We ran B3LYP on Pb₂TiSnO₆ (lead titanium tin oxide) [Pmm2, #25] and found that its calculated direct gap E_g,dir is 3.482 eV. We ran PBE0 on Cu3VSeS3 [R3m] (+0.75% biaxial strain in the (0001) plane) and found that its calculated direct gap E_g,dir is 3.149 eV. When antifluorite K2O [Fm-3m] (-1.6% uniaxial strain along [111]) is calculated with PBE0@PBE, the calculated direct gap E_g,dir is 4.575 eV. We ran PW91 on S [P3₁21, #152] (remark: doubtful: it relaxed to a cell whose proportions differ from the given one's by over 8%) and found that its calculated direct gap E_g,dir is 2.192 eV. When Cd₂SSe [P3m1, #156] is calculated with DFT-r2SCAN, the calculated direct gap E_g,dir is 1.233 eV. When MoSTe [R3m, #160] (uniaxially strained by -1% along [11̄00]) is calculated with HSE06@PBE, the calculated direct gap E_g,dir is 1.921 eV. When ZrPtS₄ (zirconium platinum sulfide) [P2/c, #13] is calculated with HSE06@PBE, the calculated direct gap E_g,dir is 1.586 eV. When MgZnO₂ (magnesium zinc oxide) [Pm, #6] ((010) in-plane biaxial strain of -1%) is calculated with DFT-PBE, the calculated direct gap E_g,dir is 1.806 eV. Measurements on MgZnO2 (alloy, P63mc) find a band gap of 4.5 eV (film). We ran DFT (LDA) on Zn₂InAl₃O₈ (zinc indium aluminum oxide) [Cm, #8] and found that its calculated direct gap E_g,dir is 1.423 eV. We ran DFT-HSE06 on Sc8AlInN10 [R-3m] and found that its calculated direct gap E_g,dir is 2.366 eV. We ran DFT-HSE06 on Ge₄SSe₃ [Pm, #6] (external pressure of 6 GPa) and found that its calculated direct gap E_g,dir is 1.238 eV. We ran HSE06@PBE on BaPbHfZrO6 [Pmmm] (+1% uniaxial strain along [010]) and found that its calculated direct gap E_g,dir is 4.824 eV. We ran DFT-HSE06 on cubic ZrO₂ [Fm3̄m, #225] and found that its calculated direct gap E_g,dir is 5.365 eV. Experiment gives ZrO2 (monoclinic, P21/c) a smallest direct gap of 5.3 eV (electron energy loss spectroscopy). We ran HSE06@PBE on Rb₂NaBiF₆ (rubidium sodium bismuth fluoride) [P4/mmm, #123] (in the Cs₂NaBiF₆ lattice) and found that its calculated direct gap E_g,dir is 4.516 eV. We ran HSE06@PBE on PbMg₃Se₂Te₂ [Pm, #6] and found that its calculated direct gap E_g,dir is 2.353 eV. We ran PBE0 on Ga₃AsSb₂ [I4̄m2, #119] and found that its calculated direct gap E_g,dir is 1.290 eV. When Li4GeO4 [Cmcm] is calculated with PBE0@PBE, the calculated direct gap E_g,dir is 6.864 eV. We ran HSE06@PBE on ZnSnO₂ (zinc tin oxide) [P4/nmm, #129] and found that its calculated direct gap E_g,dir is 2.070 eV. We ran DFT-HSE06 on TiSi₃O₈ [P3m1, #156] and found that its calculated direct gap E_g,dir is 6.118 eV. When CaF₂ (calcium fluoride) [Pnnm, #58] is calculated with DFT-PBEsol, the calculated direct gap E_g,dir is 6.836 eV. Experiment gives CaF2 (Fm-3m) a smallest direct gap of 12.1 eV (far-UV reflectance). When Cu₂ScGaO₄ (copper scandium gallium oxide) [P3̄m1, #164] is calculated with PBE0, the calculated direct gap E_g,dir is 3.896 eV. We ran HSE06@PBE on cubic perovskite BaZrO₃ (in the SrZrO₃ lattice) and found that its calculated direct gap E_g,dir is 5.343 eV. Experimentally, unstrained BaZrO3 (cubic perovskite, Pm-3m) has a smallest direct gap of 4.89 eV (UV-visible transmittance). When TiO₂(B) [C2/m, #12] is calculated with B3LYP, the calculated direct gap E_g,dir is 4.710 eV. In experiments on TiO2 (anatase, I41/amd), the smallest direct gap is 3.5 eV. When Pb₄Nb₂O₉ (lead niobium oxide) [P3̄m1, #164] is calculated with SCAN, the calculated direct gap E_g,dir is 2.901 eV.